Computed values

Calculations on the SrGd₂ThAs₄ (101̄) surface (P2/c, no. 13) with r2SCAN+rVV10 yield a specific surface energy of 0.8 J/m2. Calculations on Rb₂NaSbSe₂S₂ (Fmm2, no. 42) with r2SCAN+rVV10 yield a formation energy of -1.0 eV atom⁻¹. Calculations on Mg2CdAs2 (I41/acd) (temperature: 300) with Boltzmann equation in PET-MAD, on a structure that the potential relaxed and DFT didn't yield an average lattice thermal conductivity at 300 K from the Boltzmann transport equation with a machine-learned potential of 1.10 W/(m K), a lattice contribution to the thermal conductivity at 300 K, maximum over all directions (Boltzmann transport, machine-learnt potential) of 1.15 W/(m K), a min. principal κ_L (300 K, BTE, MLIP) of 1.01 W/(m K), a ratio of maximum to minimum directional lattice thermal conductivity at 300 K from the Boltzmann transport equation with a machine learning interatomic potential of 1.14, a direction-averaged LTC in the isotopically pure limit at 300 K (MLP-based phonon BTE) of 1.11 W/(m K) and an average phonon broadening relative to mode frequency at 300 K from the BTE with a machine-learning force field of 2.87 %. With r²SCAN, we obtain for Mo5Ge3 (I4/mcm) a pressure coefficient of the highest zone-center phonon frequency of 2.84 cm⁻¹ per GPa, a Gruneisen parameter of the highest-frequency Gamma-point phonon of 2.01, a pressure coefficient of the highest-frequency Raman mode of 2.59 cm⁻¹ per GPa, a γ_min for Γ-point modes with ω > 50 cm⁻¹ of 1.28, a bulk modulus K under hydrostatic loading of 230 GPa and a maximum zone-center phonon frequency without the nonanalytic correction of 326 cm-1. Calculations on MgAu₂O₄ (P2₁/c, no. 14) with r²SCAN yield a bulk modulus B of 111 GPa. With Boltzmann equation in r2SCAN+U, we obtain for CsMnGaF₇ (C2, no. 5) (temperature: 300) a mean relative phonon linewidth at 300 K (r2SCAN+U) of 4.3 % and a coherence fraction κ_C/κ_L at 300 K (r2SCAN+U, BTE) of 47.81 %. With r²SCAN, we obtain for Sc₂O₂S (P6₃/mmc, no. 194) a calculated minimum vertical gap between the valence and conduction bands of 3.13 eV. Calculations on GeAsP (Pbam) (temperature: 300, mass of: P, mass: 74.9) with Boltzmann equation in r2SCAN+rVV10, with P's mass set to 74.9 (remark: relaxed again to a volume 9% smaller than its try's) yield a wave-like tunneling fraction of the lattice thermal conductivity at 300 K from the Boltzmann transport equation in r2SCAN with the mass of one element altered of 0.45 %, a Γ_4ph/Γ_total of heat-carrying phonons at 300 K (r2SCAN, BTE, mass of one element changed) of 7.2 %, a mean free path above which phonons carry half of the heat at 300 K (Boltzmann transport equation, r²SCAN, altered mass for one element) of 73.0 nm, a r2SCAN phonon thermal conductivity in the a direction at 300 K from Boltzmann transport theory with one element's mass artificially altered of 4.69 W/(m K), a b-direction κ_ph at 300 K from the Peierls–Boltzmann equation at the r²SCAN level, with one element assigned a different atomic mass of 1.71 W/(m K) and a κ_L along c at 300 K (r2SCAN BTE, mass of one atomic species changed) of 35.44 W/(m K). With Meep, on r2SCAN with the gap of HSE06, we obtain for CaAgI₃ (R3̄, no. 148) a WGP ER (λ = 193 nm) of 41.5 dB and a wire-grid polarizer transmittance at 193 nm of 29 %. Calculations on CuNi3O7 (P-1) with r²SCAN yield a formation energy of -0.9 eV atom⁻¹. Calculations on Tl₂SrTiS₄ (P2₁2₁2, no. 18) with r2SCAN+rVV10 yield a volume of 27 Å^3/atom. With TASK, we obtain for Be₂H₂Se (I4̄2d, no. 122) a calculated direct–fundamental bandgap difference (TASK) of 0.12 eV. Calculations on TlSbSe₂ (P2₁/m, no. 11) with r2SCAN+rVV10 yield a volume of 28 Å^3/atom. Experimentally, TlSbSe2 (Cmmm) has a volume of 28.21 Å³/atom (diffraction). With r²SCAN, we obtain for Mg₂ZrN₂ (P3̄m1, no. 164) a defect-free London length λ_L calculated with r2SCAN, including the spin-orbit correction if any of 57 nm, a r2SCAN superconducting coherence length in the clean limit, including any spin-orbit correction of 4945 nm, a product λ⟨ω²⟩ of EPC constant and mean square phonon frequency in r2SCAN, with any SOC correction of 693 meV² and an electron-phonon-coupling-weighted log-average phonon energy of 37.8 meV. With GGA-PBEsol, we obtain for Os₄AlSi₃ (Im3̄m, no. 229) a volume of 13 Å^3/atom. With r2SCAN with spin-orbit coupling, we obtain for AgAl₂SbTe₂ (I4̄m2, no. 119) a VB-edge spin splitting Δ_v from r2SCAN of 0.000 meV, a linear spin-splitting coefficient at the valence band maximum (r2SCAN) of 0.10 eV Å, a r2SCAN Rashba fraction of the VBM spin texture of 0.00 %, a r2SCAN spin splitting at the conduction band minimum of 0.000 meV and a linear-in-k spin-splitting parameter of the conduction band edge from r²SCAN of 0.07 eV Å. Calculations on HfNb4Mo (P-3m1) with r²SCAN yield a formation energy of 0.0 eV atom⁻¹. With DD-r2SCANH with spin-orbit coupling, we obtain for ordered Cs₂Ga₀.₅Al₀.₅Bi₂ (Pnma, no. 62) a calculated E_g of 1.4 eV. Calculations on Ag₂MgSnO₄ (C2/m, no. 12) with TASK yield a calculated direct–fundamental bandgap difference (TASK) of 0.32 eV. Calculations on ordered CdIn₁.₅Al₀.₅GeP₄ (P4̄, no. 81) with HSE06 yield a formation energy of -0.3 eV atom⁻¹. With r2SCAN with independent particles and HSE06's gap, at long wavelengths, we obtain for InS₉ (R3̄, no. 148) (gap: HSE06, wavelength: 589, thickness: 500) an independent-particle refractive index in the long-wavelength limit of 2.59 and a static birefringence Δn (IPA) of 0.164. With a learned potential, we obtain for LiGa₂Ge₂ (I4̄2d, no. 122) (pair: Ga Ge) a lowest two-atom swap energy from a machine-learned potential (MLIP-relaxed cells, no DFT relaxation) of 0.06 eV and a lowest alternative site-ordering energy with the crystal as zero, by MLIP on cells optimised with the MLIP and not DFT (smallest cells, or any cell when clearly below zero) of 5 meV atom⁻¹. With HSE06, we obtain for CaSn(CO₃)₂ (R3̄, no. 148) a formation energy of -1.8 eV atom⁻¹. Calculations on LaCo₄Sn₃Sb₉ (R3, no. 146) (temperature: 300, bands: hse06, carriers: electrons, doping: 19) with strained cells' levels (r2SCAN, without spin-orbit coupling) yield a deformation potential Ξ of the conduction band of 1.6 eV.